compound & symmetry & experimental value & theory & result \\
\hline
α-Mg3Bi2 & P-3m1 & shear modulus = 13.4 GPa (resonant ultrasound spectroscopy), Young's modulus = 36 GPa (by resonant ultrasound spectroscopy) & SevenNet-0 (machine-learned potential) & Voigt–Reuss–Hill shear modulus 9.62 GPa; polycrystalline Young's modulus (Hill) 25.96 GPa; elastic constant C11 35.79 GPa; elastic constant C12 23.62 GPa; elastic constant C13 22.46 GPa; elastic constant C33 51.33 GPa \\
Ga₂NAs & #115 & - & DFT (PBE) & Voigt–Reuss–Hill shear modulus 45.01 GPa; polycrystalline Young's modulus (Hill) 116.3 GPa; elastic constant C11 138.5 GPa; elastic constant C12 72.71 GPa; elastic constant C13 70.87 GPa; elastic constant C33 132.6 GPa \\
B1 VC & - & shear modulus = 157 GPa (298 K), Young's modulus = 434 GPa (297 K), Poisson's ratio = 0.22 (cubic) & PET-MAD-S 1.6 (machine-learned potential) & Voigt–Reuss–Hill shear modulus 173.7 GPa; polycrystalline Young's modulus (Hill) 422.3 GPa; elastic constant C11 576.9 GPa; elastic constant C12 83.02 GPa; elastic constant C44 136.8 GPa; Poisson's ratio (Voigt–Reuss–Hill average) 0.216 \\
ordered GaP₀.₈Sb₀.₂ & #82 & - & GFN1-xTB (tight binding) & Voigt–Reuss–Hill shear modulus 34.97 GPa; polycrystalline Young's modulus (Hill) 89.34 GPa; elastic constant C11 106.0 GPa; elastic constant C12 43.40 GPa; elastic constant C13 50.75 GPa; elastic constant C33 99.87 GPa \\
Ni₃Cu₅ intermetallic & #10 & - & SevenNet-0 (machine-learned potential) & Voigt–Reuss–Hill shear modulus 45.27 GPa; polycrystalline Young's modulus (Hill) 124.0 GPa \\
ordered Na₀.₅Li₀.₅TaO₂ & #164 & - & PET-MAD-S 1.6 (machine-learned potential) & Voigt–Reuss–Hill shear modulus 106.6 GPa; polycrystalline Young's modulus (Hill) 257.0 GPa; elastic constant C11 379.2 GPa; elastic constant C12 85.42 GPa; elastic constant C13 41.07 GPa; elastic constant C33 253.2 GPa \\
Ni3Sn3Bi & Cm & - & SevenNet-0 (machine-learned potential) & Voigt–Reuss–Hill shear modulus 19.15 GPa; polycrystalline Young's modulus (Hill) 53.72 GPa \\
TiGe₂O₆ & #5 & - & MACE-MPA-0 (machine-learned potential) & Voigt–Reuss–Hill shear modulus 19.75 GPa; polycrystalline Young's modulus (Hill) 46.64 GPa; Poisson's ratio (Voigt–Reuss–Hill average) 0.181; longitudinal wave speed cL in a polycrystal 3.940 km/s; polycrystalline shear wave velocity 2.459 km/s; Debye temperature ΘD from the average sound velocity 317.9 K \\
MnFe₂ intermetallic & #69 & - & PET-OMat-S (machine-learned potential) & Voigt–Reuss–Hill shear modulus 78.76 GPa; polycrystalline Young's modulus (Hill) 204.4 GPa; Poisson's ratio (Voigt–Reuss–Hill average) 0.298; longitudinal wave speed cL in a polycrystal 5.770 km/s; polycrystalline shear wave velocity 3.097 km/s; Debye temperature ΘD from the average sound velocity 459.8 K \\
zinc-blende CdTe & F-43m & shear modulus = 14.2 GPa, Young's modulus = 37 GPa (zincblende), Poisson's ratio = 0.41 (zincblende), longitudinal speed of sound = 3.4 km/s (zincblende, 300 K), transverse speed of sound = 1.7 km/s (zincblende, 300 K) & PET-OMat-S (machine-learned potential) & Voigt–Reuss–Hill shear modulus 12.68 GPa; polycrystalline Young's modulus (Hill) 33.85 GPa; energy difference ΔE with respect to the wurtzite phase -1.65 meV per atom; Poisson's ratio (Voigt–Reuss–Hill average) 0.335; longitudinal wave speed cL in a polycrystal 3.055 km/s; polycrystalline shear wave velocity 1.521 km/s \\
cubic BaTiO₃ & #221 & Young's modulus = 120 GPa (cubic, ceramic, above Tc); BaTiO3 (P4mm): shear modulus = 38 GPa (ceramic, 298 K, about 99% dense, ultrasonic), Poisson's ratio = 0.325 (298 K), longitudinal speed of sound = 5.65 km/s (density 5.5 g/cm3) & DFT (PBEsol) & Voigt–Reuss–Hill shear modulus 116.3 GPa; polycrystalline Young's modulus (Hill) 287.0 GPa; E − E(Amm2) 4.93 meV per atom; Poisson's ratio (Voigt–Reuss–Hill average) 0.234; longitudinal wave speed cL in a polycrystal 7.383 km/s \\
SnZn₄S₅ (tin zinc sulfide) & #160 & - & PET-OMat-S (machine-learned potential) & Voigt–Reuss–Hill shear modulus 29.10 GPa; polycrystalline Young's modulus (Hill) 75.26 GPa; Poisson's ratio (Voigt–Reuss–Hill average) 0.293; longitudinal wave speed cL in a polycrystal 4.877 km/s; polycrystalline shear wave velocity 2.638 km/s; Debye temperature ΘD from the average sound velocity 315.4 K \\